Computed values

ordered Mg0.5Zn0.5O [R-3m]
functional: DFT-PBEsol
Hill-averaged shear modulus G_H: 84.58 GPa
VRH Young's modulus: 218.1 GPa
C11: 309.7 GPa
C12: 110.6 GPa
C13: 98.82 GPa

TiSiC2 [P-4m2], -1% biaxial strain in the (110) plane
functional: DFT-PBEsol
Hill-averaged shear modulus G_H: 72.72 GPa
VRH Young's modulus: 194.4 GPa
total energy per atom referenced to zero strain: 1.731 meV/atom
average in-plane stress (tensile positive): -2.301 GPa
VRH Poisson's ratio: 0.337

Mg3ZnO4 [Pm-3m]
functional: DFT-PBEsol
Hill-averaged shear modulus G_H: 111.5 GPa
VRH Young's modulus: 273.8 GPa
highest Γ-point phonon frequency of the simulation cell: 516.7 cm^-1
ΔE_mix vs. Fm-3m MgO and Fm-3m ZnO: -6.070 meV/atom
VRH Poisson's ratio: 0.228
aggregate compressional wave velocity V_P: 8.438 km/s

NaZnAs [P4/nmm]
functional: PET-OMAD-S (machine-learned potential)
Hill-averaged shear modulus G_H: 22.62 GPa
VRH Young's modulus: 57.06 GPa
C11: 89.66 GPa
C12: 17.94 GPa
C13: 20.43 GPa
C33: 64.76 GPa

W2PdB2 [Immm]
functional: PET-OMat-S (machine-learned potential)
Hill-averaged shear modulus G_H: 119.6 GPa
VRH Young's modulus: 316.0 GPa
VRH Poisson's ratio: 0.321
aggregate compressional wave velocity V_P: 5.629 km/s
polycrystalline transverse sound velocity: 2.891 km/s
Θ_D (elastic): 427.1 K

CuAu-ordered Ga0.5Al0.5N, -1% biaxial strain in the (001) plane
functional: DFT-PBEsol
Hill-averaged shear modulus G_H: 111.1 GPa
VRH Young's modulus: 282.0 GPa
C11: 395.7 GPa
C12: 55.92 GPa
C13: 157.9 GPa

O3-NaRhO2, +1% biaxial strain in the (0001) plane
functional: DFT-PBEsol
Hill-averaged shear modulus G_H: 70.48 GPa
VRH Young's modulus: 177.4 GPa
C11: 277.8 GPa
C12: 82.90 GPa
C13: 68.24 GPa

K3As [P6_3/mmc]
functional: DFT-PBEsol
Hill-averaged shear modulus G_H: 6.83 GPa
VRH Young's modulus: 17.64 GPa
C11: 25.21 GPa
C12: 13.22 GPa
C13: 4.69 GPa
C33: 31.94 GPa

NbCo2Al [P4/mmm]
functional: SevenNet-0 (machine-learned potential)
Hill-averaged shear modulus G_H: 45.46 GPa
VRH Young's modulus: 127.7 GPa
C11: 270.3 GPa
C12: 184.0 GPa
C13: 196.0 GPa
C33: 330.7 GPa

ordered Mg0.5Hg0.5S [P-4m2]
functional: PET-OMAD-S (machine-learned potential)
Hill-averaged shear modulus G_H: 15.99 GPa
VRH Young's modulus: 43.86 GPa
C11: 85.66 GPa
C12: 38.41 GPa
C13: 50.87 GPa
C33: 63.43 GPa

NaTiS2 [R-3m]
functional: PET-OMAD-S (machine-learned potential)
Hill-averaged shear modulus G_H: 39.00 GPa
VRH Young's modulus: 97.13 GPa
C11: 125.0 GPa
C12: 31.07 GPa
C13: 39.39 GPa
C33: 103.1 GPa

MoZrN2 [P4/nmm]
functional: SevenNet-0 (machine-learned potential)
Hill-averaged shear modulus G_H: 46.87 GPa
VRH Young's modulus: 132.0 GPa
C11: 367.6 GPa
C12: 245.5 GPa
C13: 155.5 GPa
C33: 338.6 GPa

ordered In0.5Al0.5N [R3m]
functional: PET-OMAD-S (machine-learned potential)
Hill-averaged shear modulus G_H: 71.84 GPa
VRH Young's modulus: 187.2 GPa
C11: 265.8 GPa
C12: 101.9 GPa
C13: 90.06 GPa
C33: 335.9 GPa

ordered Ba0.75Sr0.25 [Fm-3m]
functional: PET-OMAD-S (machine-learned potential)
Hill-averaged shear modulus G_H: 5.30 GPa
VRH Young's modulus: 13.30 GPa
highest Γ-point phonon frequency of the simulation cell: 84.92 cm^-1
ΔE_mix vs. Im-3m Ba and Im-3m Sr: 1.030 meV/atom
VRH Poisson's ratio: 0.254
aggregate compressional wave velocity V_P: 2.088 km/s

BaSb2O6 [P-31m]
functional: DFT-PBEsol
Hill-averaged shear modulus G_H: 41.58 GPa
VRH Young's modulus: 108.6 GPa
C11: 205.1 GPa
C12: 99.26 GPa
C13: 50.90 GPa

half-Heusler YNiSb
functional: DFT-PBEsol
Hill-averaged shear modulus G_H: 62.10 GPa
VRH Young's modulus: 154.7 GPa
C11: 207.9 GPa
C12: 47.87 GPa
C44: 52.36 GPa
highest Γ-point phonon frequency of the simulation cell: 209.1 cm^-1

ZnSe
functional: DFT-PBEsol
Hill-averaged shear modulus G_H: 28.72 GPa
VRH Young's modulus: 75.22 GPa
C11: 89.51 GPa
C12: 53.93 GPa
C44: 39.60 GPa
experimental value: shear modulus 29.1 GPa, Young's modulus 70.3 GPa (polycrystal, CVD), C11 85 GPa (cubic, single crystal, 298 K), C12 48.81 GPa (cubic, single crystal, 298 K), C44 44.1 GPa (cubic ZnS structure)

WAlC2 [P3m1]
functional: PET-MAD-S 1.6 (machine-learned potential)
Hill-averaged shear modulus G_H: 45.19 GPa
VRH Young's modulus: 123.8 GPa
C11: 274.9 GPa
C12: 159.8 GPa
C13: 161.0 GPa
C33: 142.3 GPa

TiMo [Pm-3m]
functional: PET-OMAD-S (machine-learned potential)
Hill-averaged shear modulus G_H: 17.51 GPa
VRH Young's modulus: 50.69 GPa
C11: 211.4 GPa
C12: 135.7 GPa
C44: 9.84 GPa
VRH Poisson's ratio: 0.448

SnPbSe2 [P4/mmm]
functional: DFT-PBEsol
Hill-averaged shear modulus G_H: 30.00 GPa
VRH Young's modulus: 76.28 GPa
highest Γ-point phonon frequency of the simulation cell: 104.7 cm^-1
VRH Poisson's ratio: 0.271
aggregate compressional wave velocity V_P: 3.611 km/s
polycrystalline transverse sound velocity: 2.023 km/s

cassiterite (SnO2), started as Pnnm
functional: DFT-PBEsol
Hill-averaged shear modulus G_H: 87.76 GPa
VRH Young's modulus: 228.2 GPa
C11: 228.7 GPa
C12: 161.2 GPa
C13: 142.8 GPa
experimental value: shear modulus 101.8 GPa (single crystal, average of measured elastic constants), Young's modulus 263 GPa (298 K), C11 262 GPa (single crystal, ultrasonic pulse superposition), C12 177.2 GPa (cassiterite (rutile structure), 298 K), C13 155.5 GPa (cassiterite (rutile structure), 298 K)

GaB2N2P [P3m1]
functional: PET-OMat-S (machine-learned potential)
Hill-averaged shear modulus G_H: 53.35 GPa
VRH Young's modulus: 145.7 GPa
C11: 256.9 GPa
C12: 167.9 GPa
C13: 79.94 GPa
C33: 473.2 GPa

B3 BeTe, at 6 GPa
functional: PET-OMAD-S (machine-learned potential)
Hill-averaged shear modulus G_H: 41.72 GPa
VRH Young's modulus: 107.0 GPa
C11: 119.6 GPa
C12: 63.20 GPa
C44: 54.27 GPa
VRH Poisson's ratio: 0.282
experimental value: BeTe (F-43m): C11 89 GPa (film, Raman frequencies of folded acoustic phonons)

CuRu3 [P-6m2]
functional: MACE-MPA-0 (machine-learned potential)
Hill-averaged shear modulus G_H: 123.3 GPa
VRH Young's modulus: 318.6 GPa
C11: 465.1 GPa
C12: 168.2 GPa
C13: 156.5 GPa
C33: 410.6 GPa